DFT results

compound & symmetry & system & experimental value & theory & remark & highest-frequency Γ mode without LO–TO splitting [cm-1] \\
\hline
FePtPdNi & Pmmm & - & - & SevenNet-l3i5 (machine-learned potential) & without LO-TO splitting & 206 \\
ZnSnO2 & P4mm & - & - & MACE-MPA-0+D3(BJ) (machine-learned potential) & without LO-TO splitting & 532 \\
2H-AlN & - & under biaxial strain of +2.4% in the (0001) plane & AlN (F-43m): highest zone-centre phonon = 646 cm⁻¹ (film, infrared spectroscopic ellipsometry) & r2SCAN & without LO-TO splitting & 722 \\
GaAlB2As4 & P-42m & keeping the AlGaB2P4 lattice & - & PBEsol & without LO-TO splitting & 689 \\
AuLiB2C2 & P-3m1 & - & - & MACE-MPA-0 (machine-learned potential) & doubtful: it relaxed to a cell whose proportions differ from the given one's by over 8%; without LO-TO splitting & 726 \\
NiFe & Pm-3m & - & - & PBEsol & without LO-TO splitting & 216 \\
TiLiC2O6 & R32 & - & - & PET-OMat-S (machine-learned potential) & without LO-TO splitting & 1374 \\
YMgKN2 & P-4m2 & - & - & MACE-MPA-0 (machine-learned potential) & without LO-TO splitting & 460 \\